Simulation summary

With VASP (PBEsol with hybrid band edges), we obtain for GaAs with 20% GaP, doped with 10^19.2 cm⁻³ Mg, grown at 1000 °C with anion share 0.8 and 10^−1.5 bar of hydrogen, annealed at 375 °C a supersaturation of 0.0247 eV.
Calculations on PbBiSbO6 (space group P312) with r²SCAN+rVV10 yield an energy of formation of -1.35 eV/atom.
With r2SCAN meta-GGA, we obtain for YbPtAl (space group Pnma, No. 62) a density of 11.31 g/cm³, an energy above competing phases of -57 meV/atom, a cohesive energy of 4.93 eV/atom and a states at Fermi level of 0.93 per eV per atom.
Calculations on CsBaI3 (space group Cmcm, No. 63) with r²SCAN+U ΔSCF, scaled to measurement yield an estimated energy of Eu²⁺'s lowest 4f-5d absorption of 2.92 eV.
With r2SCAN meta-GGA, we obtain for LaNi2Al3 (space group Cmcm, No. 63) a density of 5.54 g/cm³, an energy above competing phases of -22 meV/atom, a cohesive energy of 4.66 eV/atom and a states at Fermi level of 0.42 per eV per atom.
With DD-r²SCANH with spin-orbit coupling, we obtain for Ba3(AsO4)2 (space group R-3m) an excess of the least direct gap over the band gap by DD-r2SCANH of 0.21 eV.
When ScRuSi (Pnma) is measured, the band gap is 0 eV (a metal, no gap). Calculations on ScRuSi (space group P-62m, No. 189) with r2SCAN meta-GGA yield a computed band gap of 0.00 eV.
With HSE06 hybrid DFT, we obtain for WMoO6 (space group P-1, No. 2) a computed least direct gap of 3.13 eV.
Calculations on Li2PbZn3Cl12 (space group P21/c) with rev-vdW-DF2 yield a volume of 24.4 Å³/atom.
Calculations on TlBO3 (space group C2/c, No. 15) with HSE06 hybrid DFT yield a computed band gap of 2.58 eV.
Calculations on the H–Si(O)(O)–CH2–Si–Cl dimer under −1% strain with Quantum ESPRESSO (PBE, equivalent core) yield a Si 2p shift of the right atom of 1.16 eV.
With r2SCAN meta-GGA, we obtain for CaCuAs (space group P63/mmc, No. 194) an energy of formation of -0.95 eV/atom.
With DFT (PBE), we obtain for the (110) surface of L12 Pt3In (space group Pm-3m) a work function of 4.71 eV.
With r2SCAN meta-GGA, we obtain for the ZrCo2Si2 (001) surface (space group I4/mmm, No. 139) an adsorption energy of whole CH4 in r2SCAN of -0.18 eV.
With r2SCAN meta-GGA, we obtain for LaCuGa3 (space group I4mm, No. 107) an energy of formation of -0.61 eV/atom.
Calculations on Ni2Be4C (space group I4/mmm, No. 139) with r2SCAN meta-GGA yield a net moment of 0.00 μB/atom.